Task: estimate the r2SCAN+D3(BJ) result for a neutral gallium monovacancy (V(Ga)) in ordered Sc0.75Ga0.25N (space group C2/m) (supercell size: 32 atoms) (remark: doubtful: the moment doesn't fit the electron count, so bands are partly filled on this k-mesh).
Answer: computed widest gap near the Fermi level 1.067 eV and computed gap between filled and empty levels 0.000 eV

Task: estimate the HSEsol result for a neutral native lanthanum interstitial (La(i)) in Ba2La2ZnW2O12 (space group R-3) (supercell size: 38 atoms).
Answer: computed widest gap near the Fermi level 2.467 eV, computed gap between filled and empty levels 1.115 eV, net spin moment of the cell 1 μB and largest spin moment on one atom 0.266 μB
Experimentally, undoped Ba2La2ZnW2O12 (R-3) has a band gap of 3.75 eV (powder, diffuse reflectance).

Q: What does HSE06 give for a neutral N vacancy in BaBe2N2 (space group I4/mcm) (30-atom cell)?
A: The computed widest gap near the Fermi level is 1.210 eV and the computed gap between filled and empty levels is 0.000 eV.

Task: estimate the mBEEF result for Ca2PbI6 (space group P-31m).
Answer: computed widest gap near the Fermi level 3.760 eV and computed gap between filled and empty levels 3.760 eV

Task: estimate the HSE06 result for O substituting for S in stannite Cu2ZnGeS4 (space group I-42m) (1 in 16).
Answer: computed widest gap near the Fermi level 1.478 eV and computed gap between filled and empty levels 1.478 eV
Experimentally, undoped Cu2ZnGeS4 (stannite, I-42m) has a band gap of 2.25 eV (300 K, direct).

Q: What does HISS give for a neutral In vacancy (site 2 of 2) in CdIn2Se4 (space group I-42m) (28-atom cell)?
A: The computed widest gap near the Fermi level is 1.080 eV, the computed gap between filled and empty levels is 0.264 eV, the net spin moment of the cell is 1 μB and the largest spin moment on one atom is 0.569 μB.
In experiments on undoped CdIn2Se4 (phase not stated), the band gap is 1.55 eV (298 K).

Task: estimate the PBEsol result for H substituting for O in tetragonal LaVO4 (space group I41/amd) (12.5% H) (remark: doubtful).
Answer: computed widest gap near the Fermi level 2.855 eV
In the lab, undoped LaVO4 (monoclinic monazite, P21/c) shows a band gap of 3.5 eV (powder).

Task: estimate the B1WC result for a platinum dopant on a germanium site (Pt(Ge)) in GeSe2 (germanium diselenide) (space group I-42d) (1 out of 16).
Answer: computed widest gap near the Fermi level 1.051 eV, computed gap between filled and empty levels 1.051 eV, net spin moment of the cell 2 μB and largest spin moment on one atom 0.498 μB
As measured, undoped GeSe2 (amorphous) has an optical gap of 2.2 eV (optical absorption).

Task: estimate the r2SCAN+D3(BJ)-ATM result for a bismuth dopant on an arsenic site (Bi(As)) in BaPtAs2O8 (space group C2/m) (1 out of 6).
Answer: computed widest gap near the Fermi level 1.232 eV and computed gap between filled and empty levels 1.232 eV

Task: estimate the r2SCAN+D3(BJ)-ATM result for P substituting for O (site 2 of 3) in SrSnO3 (space group P21/m) (1 in 18).
Answer: computed widest gap near the Fermi level 1.046 eV and computed gap between filled and empty levels 1.046 eV
In the lab, undoped SrSnO3 (orthorhombic, Pnma) shows an optical gap of 3.88 eV (powder, UV-Vis reflectance).

Q: What does HISS give for BeGaAlSe4 (space group I-4)?
A: The computed widest gap near the Fermi level is 3.247 eV and the computed gap between filled and empty levels is 3.247 eV.

Q: What does B3LYP give for Cs3ZnH5 (space group I4/mcm)?
A: The computed widest gap near the Fermi level is 4.205 eV and the computed gap between filled and empty levels is 4.205 eV.

Task: estimate the B1WC result for an iridium dopant on a niobium site (Ir(Nb)) in Sr2NbN3 (space group C2/c) (1 out of 4).
Answer: computed widest gap near the Fermi level 1.644 eV and computed gap between filled and empty levels 1.644 eV

Q: What does vdW-DF3-opt1 give for Y3Ag4InS8 (space group C2/m)?
A: The computed widest gap near the Fermi level is 0.923 eV and the computed gap between filled and empty levels is 0.923 eV.

Q: What does r2SCAN+rVV10 give for Sc2C3N6 (space group R-3c)?
A: The computed widest gap near the Fermi level is 3.673 eV and the computed gap between filled and empty levels is 3.673 eV.

Q: What does PBEsol give for GaAl3Sb4 (space group Pm)?
A: The computed widest gap near the Fermi level is 0.528 eV and the computed gap between filled and empty levels is 0.528 eV.

Task: estimate the PBE0 result for a strontium dopant on a magnesium site (Sr(Mg)) in Mg2GeO4 (magnesium orthogermanate) (space group Fd-3m) (1 out of 8).
Answer: computed widest gap near the Fermi level 5.285 eV and computed gap between filled and empty levels 5.285 eV
In experiments on Mg2GeO4 (spinel, Fd-3m), the optical gap is 5.1 eV (film, spectroscopic ellipsometry).

Task: estimate the evGW@r2SCAN result for a selenium dopant on a magnesium site (Se(Mg)) in Mg2C (dimagnesium carbide) (space group Fm-3m) (1 out of 32).
Answer: computed widest gap near the Fermi level 0.762 eV and computed gap between filled and empty levels 0.762 eV

Task: estimate the HSE06 result for Sc6AlN7 (space group R-3).
Answer: computed widest gap near the Fermi level 1.205 eV and computed gap between filled and empty levels 1.205 eV

Q: What does HSE06 give for In5Ga2P4As3 (space group Cm)?
A: The computed widest gap near the Fermi level is 0.622 eV and the computed gap between filled and empty levels is 0.622 eV.

Task: estimate the PBEsol result for NaCNS (space group Pnma).
Answer: computed widest gap near the Fermi level 4.055 eV and computed gap between filled and empty levels 4.055 eV

Q: What does TASK give for a phosphorus dopant on an indium site (P(In)) in 3R-silver indium oxide (1 out of 7)?
A: The computed widest gap near the Fermi level is 0.934 eV and the computed gap between filled and empty levels is 0.000 eV.
When undoped AgInO2 (3-layer polytype, R-3m) is measured, the band gap is 2.1 eV (powder, diffuse reflectance).

Q: What does HSE06 give for CaMgGe (space group P31m)?
A: The computed widest gap near the Fermi level is 0.262 eV and the computed gap between filled and empty levels is 0.262 eV.

Task: estimate the HSE06 result for neutral interstitial oxygen (O(i)) in ordered Si0.5Sn0.5 (space group Pmm2) (supercell size: 24 atoms).
Answer: computed widest gap near the Fermi level 0.422 eV and computed gap between filled and empty levels 0.422 eV